Simulation summary

r2SCAN gives LiFe6P4 (P-6m2) a bulk modulus B of 121 GPa.
r2SCAN predicts that HfNbS (P4/nmm) has a bulk modulus B of 94 GPa.
r2SCAN gives Fe2OsAl (Imma) a bulk modulus B of 207 GPa.
r2SCAN+U predicts that vanadium dioxide (VO2) (P21/c) has a bulk modulus B of 160 GPa. In experiments on it, the bulk modulus is 213 GPa (monoclinic M1, 300 K, high-pressure powder XRD).
r2SCAN gives Mg3Be4ON4 (R-3m) a bulk modulus B of 192 GPa.
r2SCAN gives FePd2 (Pnma) a bulk modulus B of 182 GPa.
r2SCAN gives Ba2Ge (Pnma) a bulk modulus B of 24 GPa.
r2SCAN gives LiSr2IO6 (Fm-3m) a bulk modulus B of 98 GPa.
r2SCAN gives MnCo3Al2 (P4/mmm) a bulk modulus B of 184 GPa.
r2SCAN+U predicts that KAgNiF6 (F-43m) has a bulk modulus B of 87 GPa.
PBEsol predicts that LiTi2Fe2Rh4Ge3 (P-3m1) has a bulk modulus B of 211 GPa.
r2SCAN gives TiCo2Pt (Fm-3m) a bulk modulus B of 177 GPa.
r2SCAN+rVV10 predicts that thallium triborate (TlB3O5) (P212121) has a bulk modulus B of 34 GPa.
r2SCAN+rVV10 gives AcAs (P63/mmc) a bulk modulus B of 61 GPa.
r2SCAN+rVV10 predicts that TiSe2 (P-31m) has a bulk modulus B of 87 GPa.
r2SCAN+U+rVV10 predicts that molybdenum oxydibromide (MoOBr2) (C2/m) has a bulk modulus B of 38 GPa.